At the HSE12s level, Ta3NbW2Ru2 (space group Pmm2) shows a calculated band gap of 0.00 eV. According to r2SCAN, Hf₈Zn (space group I4/mmm) has a mean density of states in a window of roughly ±0.2 eV centred on EF of 0.881 states/eV per atom. According to PBEsol, ordered Cd₀.₄Zn₀.₆Se₀.₆Te₀.₄ (space group R3m) has a volume per atom of 26.9 A^3/atom. According to PET-OMAD-S (machine-learned potential), Pb₂AlTaO₆ (space group P4/mmm) (P4/mmm ordering, 67% unlike pairs) has an energy relative to the ordered Fm3̄m structure of 38.84 meV/atom. According to r2SCAN+rVV10, TaWIrRh5 (space group Amm2) has a volume per atom of 14.2 A^3/atom. At the vdW-DF-cx level, Sc₅Co₄Si (space group P4/mmm) shows a magnetic moment per atom of 0.13 Bohr magnetons per atom. At the r2SCAN+D3(BJ) level, IrTeBr (space group C2/m) shows an effective mass of electrons of 0.47 m_0. At the HSE06 level, Ga₄Al₃N₄As₃ (space group Imm2) shows a volume per atom of 15.0 A^3/atom. At the WC level, Li8SnGeO8 (space group Amm2) (+4.5% shear strain between [010] and [001]) shows a hole effective mass (harmonic mean over directions) of 1.583 m_0. At the SevenNet-l3i5 (machine-learned potential) level, Zn₃Mg₃Se₂Te₄ (space group Cm) (remark: without LO-TO splitting) shows a maximum zone-center phonon frequency (no LO-TO splitting) of 259 cm-1. According to PBEsol, Fe₄CoAl₂ (space group R3̄m) (at a pressure of 6 GPa) has a relative change in volume ΔV/V0 of -3.086 %. At the MACE-MPA-0 (machine-learned potential) level, Au₂CdGeS₃Te (space group Cm) (remark: without LO-TO splitting) shows a maximum zone-center phonon frequency (no LO-TO splitting) of 316 cm-1. At the PBE0 level, Au₂AlBSe₄ (space group I4̄) (fixed Ag₂AlBSe₄ cell) shows a calculated band gap of 1.85 eV. According to HSE06+D3(BJ), HfV2SnS8 (space group P2/m) (spins alternating (001) planes) has a magnetic moment per atom of 0.01 Bohr magnetons per atom. According to PET-MAD-S 1.6 (machine-learned potential), FrKNaAuTe₂ (space group P3m1) has a formation enthalpy of -0.90 eV per atom. According to WC, KU₂Te₆ (space group Immm) (+0.75% strain applied along the [001] axis) has a magnetic moment per atom of 0.42 Bohr magnetons per atom. According to SG4, TiPdAl (space group P63/mmc) has a bulk modulus B0 of 151 GPa. According to PET-OMat-S (machine-learned potential), Nb₃HfSi₂Sn₂ (space group P6̄m2) has a lowest zone-centre optic mode frequency (negative when imaginary) of 46.29 cm-1. At the r2SCAN level, Sc5GaN6 (space group C2/m) (+3% biaxial strain in the (001) plane) shows a volume per atom of 11.7 A^3/atom. According to r2SCAN, BaPtNiAl5 (space group Imm2) has a cell parameter a of 4.129 angstrom, a lattice constant b of 7.202 angstrom, a c-axis lattice parameter of 10.30 angstrom, a density of 5.701 g/cc and an average nearest-neighbour interatomic distance of 2.541 angstrom. According to r2SCAN+rVV10, TaW₃SSe₇ (space group P3m1) has a mean density of states in a window of roughly ±0.4 eV centred on EF of 0.197 states/eV per atom. At the MACE-MPA-0+D3(BJ) (machine-learned potential) level, ordered In₀.₁₂₅Ga₀.₃₇₅Al₀.₅P (space group R3m) shows a bulk modulus B0 of 89 GPa. At the r2SCAN level, ScHfNO₂ (space group I2₁2₁2₁) (biaxially strained by +1% in the (001) plane) shows a volume per atom of 12.3 A^3/atom. According to TPSS, PtCu₆Pb (space group P6̄m2) (remark: doubtful: the k-mesh, or the interpolation on it, may be too coarse) has a mean density of states in a window of roughly ±0.2 eV centred on EF of 0.251 states/eV per atom. According to PBEsol+U, Ce₂O₂Te (space group I4/mmm) has a largest local spin magnetic moment μ_spin of 0.907 Bohr magnetons. At the HSE06 level, In₃BiTe₄ (space group I4/mmm) (remark: doubtful: it includes the strain energy of another functional's geometry) shows a formation enthalpy of -0.30 eV per atom. According to PET-MAD-S 1.6 (machine-learned potential), Pb4SSe2Te (space group R3m) has a bulk modulus B0 of 47 GPa. According to vdW-DF3-opt2, Au₂TaSe (space group R3̄m) has a volume per atom of 20.4 A^3/atom. At the HSE06 level, Na2IrF6 (space group P-31m) (at 2.5 GPa) shows a largest local spin magnetic moment μ_spin of 0.629 Bohr magnetons. At the PBEsol level, Bi₈O₈Te₃S (space group P4/mmm) (applied [110]–[001] shear of +4.5%) shows a mean density of states in a window of roughly ±0.4 eV centred on EF of 0.042 states/eV per atom, an elastic strain energy of 2.796 meV/atom and a shear stress component of 1.076 GPa. At the HSE06 level, Ba₃Sc₂Cu₂O₅S₂ (space group I4/mmm) (biaxially strained by +0.5% in the (110) plane) shows a calculated smallest direct gap of 2.991 eV. Measurements on unstrained Ba3Sc2Cu2O5S2 (I4/mmm) find a band gap of 3.27 eV (powder, diffuse reflectance). According to HSE06, HfSiO₄ (space group Cmmm) (biaxially strained by +1.2% in the (010) plane) has a volume per atom of 10.3 A^3/atom. When unstrained HfSiO4 (I41/amd) is measured, the volume is 10.73 Å³/atom (diffraction).